Computed values

Pb7Bi4Se13 [C2/m] by vdW-DF2 → volume 33.4 Å³ per atom [expt.: volume 28.43 Å³/atom (100 K, diffraction)]
mercury telluride (HgTe) [F-43m] by SCAN → volume 34.2 Å³ per atom [expt.: volume 34.01 Å³/atom (diffraction)]
Sr2CuO2Cl2 [I4/mmm] by BLYP → volume 20.0 Å³ per atom [expt.: volume 17.63 Å³/atom (diffraction)]
Ba2YGaTe5 [Cmc2_1] by BEEF-vdW → volume 37.3 Å³ per atom [expt.: volume 34.73 Å³/atom (153 K, diffraction)]
Sr(NO3)2 [Pa-3] by vdW-DF3-opt2 → volume 12.8 Å³ per atom [expt.: volume 13.09 Å³/atom (diffraction)]
1T-hafnium ditelluride by HSEsol → volume 30.1 Å³ per atom
Bi2Ge3O9 [P6_3/m] by BLYP → volume 16.7 Å³ per atom [expt.: volume 14.86 Å³/atom (diffraction)]
Ba4Ag3Ge20 [Pm-3n] by r2SCAN meta-GGA → volume 23.8 Å³ per atom [expt.: volume 23.59 Å³/atom (diffraction)]
Hf2SnC MAX phase [P63/mmc] by SCAN → volume 17.0 Å³ per atom
Li2Mo2O5(SeO3)2 [Pmn2_1] by PBE+U → volume 13.8 Å³ per atom
ytterbium hexaboride (YbB6) [Pm-3m] by r²SCANh → volume 10.0 Å³ per atom
α-InCl [P213] by PBE0 → volume 30.8 Å³ per atom [expt.: volume 29.56 Å³/atom (diffraction)]
AuCu3-type YbIn3 by r²SCAN+D4 → volume 24.1 Å³ per atom [expt.: volume 24.51 Å³/atom (diffraction)]
neodymium ditelluride (NdTe2) [P4/nmm] by revPBE+D3 → volume 29.4 Å³ per atom [expt.: volume 29.30 Å³/atom (diffraction)]
CsSbS2 [P21/c] by RPBE → volume 46.6 Å³ per atom [expt.: volume 32.64 Å³/atom (diffraction)]
hübnerite (manganese tungstate) by PBE+U → volume 12.1 Å³ per atom [expt.: volume 11.50 Å³/atom (diffraction)]